chalcopyrite MgSnP2 by r²SCAN -> shear modulus 29 GPa, Young's modulus 76 GPa
NaCl-type ThN by r²SCAN -> shear modulus 91 GPa, Young's modulus 236 GPa
Ca2SF2 (P-3m1, no. 164) by r2SCAN+rVV10 -> shear modulus 44 GPa, Young's modulus 111 GPa
MgCd2S3 (Cmc2_1, no. 36) by r²SCAN -> shear modulus 18 GPa, Young's modulus 49 GPa
C11b TaNi2 by r²SCAN -> shear modulus 86 GPa, Young's modulus 231 GPa
Mn2Fe3Ga3 (Pmmm, no. 47) by r²SCAN -> shear modulus 57 GPa, Young's modulus 146 GPa
La4Rh2Au (I-42d, no. 122) by r²SCAN -> shear modulus 12 GPa, Young's modulus 33 GPa
PbAl2O4 (Ama2) by r²SCAN -> shear modulus 41 GPa, Young's modulus 105 GPa
Ba2MgGe2O7 (P-42_1m, no. 113) by r²SCAN -> shear modulus 37 GPa, Young's modulus 96 GPa
Hf3Si2 (P4/mbm, no. 127) by r²SCAN -> shear modulus 105 GPa, Young's modulus 255 GPa
Sc4SiTe3 (P2/c) by r2SCAN+rVV10 -> shear modulus 42 GPa, Young's modulus 106 GPa
rhombohedral Sb (R-3m, no. 166) by r2SCAN+rVV10 -> shear modulus 27 GPa, Young's modulus 66 GPa [experimental value: shear modulus 19.61 GPa (polycrystal, 298 K), Young's modulus 80 GPa (293 K)]
CdP2 (Pna2_1, no. 33) by r2SCAN+rVV10 -> shear modulus 30 GPa, Young's modulus 77 GPa
Cu3Sn (P6_3/mmc, no. 194) by r²SCAN -> shear modulus 47 GPa, Young's modulus 126 GPa [experimental value: Cu3Sn (Cmcm): Young's modulus 123.2 GPa (by the pulse-echo method); Cu3Sn (Pmmn): shear modulus 46.7 GPa (ultrasonic pulse-echo)]
SrAl4O7 (C2/c) by r²SCAN -> shear modulus 53 GPa, Young's modulus 137 GPa
PbSb2O6-type SrSb2O6 by r²SCAN -> shear modulus 50 GPa, Young's modulus 130 GPa